First-principles data

## monoclinic Y8RuCu2 in C2/m
DFT-r2SCAN results
volume: 25.8 Å³/atom

## Ba12Pt5P in C2/m
r²SCAN+rVV10 results
volume: 45.4 Å³/atom

## monoclinic Zr4Cu2S in C2/m
DFT-r2SCAN results
volume: 18.9 Å³/atom

## monoclinic TlCuUS4 in P2_1/m
DFT-r2SCAN results
volume: 22.5 Å³/atom

## orthorhombic Y6NiRu5 in Immm
DFT-r2SCAN results
volume: 19.5 Å³/atom

## VCr2Fe in F-43m
DFT-r2SCAN results
volume: 13.0 Å³/atom

## monoclinic Mg4Pt2Au3 in C2/m
DFT-r2SCAN results
volume: 16.6 Å³/atom

## NaSn(HPO4)F in Pnma
r²SCAN+rVV10 results
volume: 12.7 Å³/atom
experiment: volume = 13.12 Å³/atom (diffraction)

## Zr4Ru7Ge6 in Im-3m
DFT-r2SCAN results
volume: 15.8 Å³/atom

## tetragonal Ti10CrSb5 in I422
DFT-r2SCAN results
volume: 18.2 Å³/atom

## rhombohedral MgCr2HfS6 in R3
DFT-r2SCAN results
volume: 18.9 Å³/atom

## La2Ir4Ga3Sb in P-4m2
DFT-r2SCAN results
volume: 19.7 Å³/atom

## orthorhombic V3Mo3Si2 in Pmm2
DFT-r2SCAN results
volume: 13.7 Å³/atom

## Na2CeSnI8 in P2/m
r²SCAN+rVV10 results
volume: 40.4 Å³/atom

## XA-type Fe2NiAl
DFT-r2SCAN results
volume: 11.6 Å³/atom

## tetragonal Cr2Ni9Al in P4/mmm
DFT-r2SCAN results
volume: 11.0 Å³/atom